* perovskite KNiF$_{3}$: PBE+D3 volume 13.1 Å³ per atom
* cubic Yb in Fm$\bar{3}$m: rev-vdW-DF2 volume 33.3 Å³ per atom [lab value: Yb (P63/mmc): volume 41.63 Å³/atom (diffraction)]
* cerussite (PbCO3) in Pnma: MACE-MPA-0 (a learned potential that was trained on PBE), at its own relaxed structure and not DFT's volume 14.4 Å³ per atom [lab value: volume 13.54 Å³/atom (diffraction)]
* L12 ThRh$_{3}$: revPBE volume 17.8 Å³ per atom [lab value: volume 17.82 Å³/atom (diffraction)]
* rock-salt VO in Fm$\bar{3}$m: revPBE+D3 volume 9.1 Å³ per atom [lab value: volume 8.74 Å³/atom (diffraction)]
* CdMoTeO6 in P-421m: r2SCAN+D4 volume 14.0 Å³ per atom [lab value: volume 14.05 Å³/atom (diffraction)]
* cattierite (CoS$_{2}$): OFR2 volume 13.7 Å³ per atom [lab value: volume 14.16 Å³/atom (295 K, diffraction)]
* wolframite-type MnMoO$_{4}$: r2SCAN+D4 volume 11.1 Å³ per atom [lab value: MnMoO4 (C2/m): volume 14.23 Å³/atom (diffraction)]